r2SCAN predicts that K3InI4 (I4/mmm) (+1% [100] uniaxial strain) has a calculated direct gap E_g,dir of 2.569 eV.
GAM predicts that GeC (germanium carbide) (P4_2/mnm) has a calculated direct gap E_g,dir of 2.675 eV.
r2SCAN gives ordered AlP0.5As0.25Sb0.25 (P3m1) (same cell size and shape as Ga4P2AsSb) a calculated direct gap E_g,dir of 0.977 eV.
HSE06 gives Ba2PtH4 (I4/mmm) (on the lattice of Sr2PtH4) a calculated direct gap E_g,dir of 2.624 eV.
OFR2 gives ordered MgS0.4Te0.6 (I-4m2) ([110], [001] shear strain component = +5.4%) a calculated direct gap E_g,dir of 2.526 eV.
HSE06 gives ordered Ga0.25Al0.75P0.25As0.75 (Amm2) a calculated direct gap E_g,dir of 2.040 eV.
GW (G0W0 from PBEsol) predicts that Sr2Ta2O7 (strontium pyrotantalate) (Cmcm) ([100], [001] shear strain component = +1.12%) has a calculated direct gap E_g,dir of 4.673 eV. In experiments on unstrained Sr2Ta2O7 (Cmcm), the band gap is 4.6 eV (powder).
HSE06+D3(BJ) predicts that GaS (gallium(II) sulfide) (R-3m) has a calculated direct gap E_g,dir of 2.623 eV. Measurements on GaS (3-layer polytype, R-3m) find a band gap of 2.55 eV (film, room-temperature photoluminescence).
PBEsol predicts that antiperovskite Mg3NBi (under an applied pressure of 15 GPa) has a calculated direct gap E_g,dir of 0.922 eV.
MN12-SX gives GaAl2N3 (Immm) (uniaxially strained by -2.4% along [010], zero transverse strain) a calculated direct gap E_g,dir of 4.737 eV. Measurements on GaAl2N3 (alloy, P63mc) find a band gap of 4.87 eV (film, optical transmittance and reflectance).
rSCAN gives Mg2GeS4 (Fd-3m) a calculated direct gap E_g,dir of 0.657 eV.
r2SCAN gives Ga3AlP2Sb2 (Cmm2) a calculated direct gap E_g,dir of 0.616 eV.
DD-RSH-CAM gives ZnSnF6 (zinc hexafluorostannate) (R-3) (+3% (0001) biaxial strain) a calculated direct gap E_g,dir of 10.79 eV.
GW (G0W0 from HSE06) gives ordered Mg0.25Zn0.75S0.75Te0.25 (P3m1) a calculated direct gap E_g,dir of 1.722 eV.
HSE06 predicts that ordered RbTa0.5Nb0.5O3 (Amm2) has a calculated direct gap E_g,dir of 3.736 eV.
HSE06 predicts that InAl2P2Sb (Cm) has a calculated direct gap E_g,dir of 1.729 eV.
SCAN gives Ba2AgSb (R3m) a calculated direct gap E_g,dir of 0.849 eV.
PBEsol gives Zn4PbGeO8 (F-43m) (remark: doubtful: the gap is so narrow that the bands may be crossed or inverted) a calculated direct gap E_g,dir of 0.164 eV.
r2SCAN gives Mg2Cd3ZnSe6 (C222) a calculated direct gap E_g,dir of 1.810 eV.
r2SCAN+SOC predicts that AgAlSeTe (I2_12_12_1) has a calculated direct gap E_g,dir of 1.476 eV.
HSE06 gives Cs2RbRhCl6 (Fm-3m) a calculated direct gap E_g,dir of 3.511 eV.
PBEsol gives BaZnSi2N4 (I-4) a calculated direct gap E_g,dir of 0.818 eV.
r2SCAN predicts that MgSiAs2 (magnesium silicon arsenide) (Pna2_1) has a calculated direct gap E_g,dir of 1.974 eV. Experimentally, MgSiAs2 (I-42d) has a band gap of 1.83 eV.
HSE12s+SOC gives ZrMoSn2S8 (C2/m) (remark: doubtful) a calculated direct gap E_g,dir of 0.536 eV.